According to AM05, CdO₃Si (space group R3̄, rhombohedral) has an average volume per atom of 10.5 Å^3/atom. Experiment gives CdO3Si (P21/c) a volume of 12.62 Å³/atom (293 K, diffraction).
At the PBEsol level, a substitutional rubidium impurity at the strontium site (5-fold site) in O₇Sn₂Sr₃ (space group Cmcm, orthorhombic) (1 in 6) shows a cell spin magnetic moment of 0.986 μ_B and a largest local spin magnetic moment μ_spin of 0.124 μ_B.
According to HSE06, a neutral zirconium vacancy defect in Fe₃GeZr₂ (space group P6₃/mmc, hexagonal) (36-atom cell) has a N(E) within ~0.4 eV of E_F of 0.411 states/eV per atom, a spin polarization near E_F of -12.25 %, a cell spin magnetic moment of 35.56 μ_B and a largest local spin magnetic moment μ_spin of 2.925 μ_B.
At the PBEsol level, Pb₃SSe₂ (space group P3̄m1, trigonal) shows an average volume per atom of 27.4 Å^3/atom.
According to r²SCAN, neutral antisite silver on the copper sublattice (site 2 of 2) in AgBiCu₂F₈ (space group I4̄, tetragonal) (24-atom cell) (remark: doubtful) has a cell spin magnetic moment of 2 μ_B.
At the HSE06 level, the (10-10) surface of NbWMn4 (space group P-3m1) (12.2 Å film) (remark: doubtful: the cells may be in different spin or electronic states, so their differences needn't come from the stated change) shows a vacuum work function of 4.36 eV.
According to PBEsol, a neutral iridium vacancy defect in Ir₂PdZn₄ (space group I4/mmm, tetragonal) (28-atom cell) has a N(E) within ~0.4 eV of E_F of 0.307 states/eV per atom.
At the HSE06 level, the (10-10) surface of Y3Pd2Zn (space group P-3m1) (8.5 Å film) shows a vacuum work function of 3.26 eV.